Simulation summary

## Zn2HgAsI3 (Pm), +2.4% biaxial strain in the (010) plane, other dimensions held
HSE06 results
remark: without LO-TO splitting
highest zone-center phonon frequency: 252 cm⁻¹

## Hg₃Zn₂Te₅ (Imm2)
r2SCAN+D4 results
computed smallest direct gap: 0.289 eV

## YB₂ (I4/mmm)
HSE06 results
computed band gap: 0.00 eV
measured: YB2 (P6/mmm): band gap = 0 eV (metallic, no gap)

## beta-GaN, -3% [111] uniaxial strain
PET-OMat-S (machine-learned potential) results
volume: 11.5 Å³ per atom
measured: unstrained GaN (P63mc): volume = 11.52 Å³/atom (diffraction)

## ZrZnSi (P-6m2)
PBEsol results
resistivity times mean free path, ρλ (in the basal plane): 42.60 10⁻¹⁶ Ω m²
resistivity times mean free path, ρλ (along c): 39.58 10⁻¹⁶ Ω m²

## BaPbZr2O6 (Imm2)
MACE-MPA-0+D3(BJ) (machine-learned potential) results
elastic Debye temperature: 402.9 K

## Sc3GeSe2 (Immm), +3% uniaxial strain along [100]
HSE06 results
volume: 20.8 Å³ per atom

## C15 TaCr₂
r2SCAN results
remark: without LO-TO splitting
highest zone-center phonon frequency: 416 cm⁻¹

## CuAg (Fd-3m)
PET-OMAD-S (machine-learned potential) results
remark: without LO-TO splitting
highest zone-center phonon frequency: 262 cm⁻¹

## CdZn₃O₄ (P-4m2)
GW (G0W0 from r2SCAN) results
computed smallest direct gap: 1.548 eV
measured: CdZn3O4 (alloy, P63mc): band gap = 2.46 eV (film, near-band-edge luminescence)

## Si3C (P3m1)
PBEsol results
resistivity at 300 K: 41.2 μΩ cm

## Sr₂NBr (R-3m)
PBEsol results
volume: 23.9 Å³ per atom
measured: volume = 24.37 Å³/atom (diffraction)

## Ta2VB4 (Immm)
mBEEF results
density of states within about 0.2 eV of the Fermi level: 0.329 states/eV per atom

## Ba₂Ag₂Bi₂Se₅S (Pm)
PBEsol results
shear modulus (Hill average): 21.86 GPa
Young's modulus (Hill average): 55.89 GPa
highest zone-centre vibration of the computed cell: 214.6 cm⁻¹
energy of mixing from BaAgBiSe3 and BaAgBiS3 in the P21/m structure: 2.454 meV/atom
Poisson's ratio (Hill average): 0.279
longitudinal speed of sound in a polycrystal: 3.263 km/s

## MgSnO3 (Pnma)
HSE06 results
formation energy: -2.06 eV per atom

## LaW₂Ge₂C (P4/mmm)
PET-OMAD-S (machine-learned potential) results
highest zone-centre vibration of the computed cell: 728.4 cm⁻¹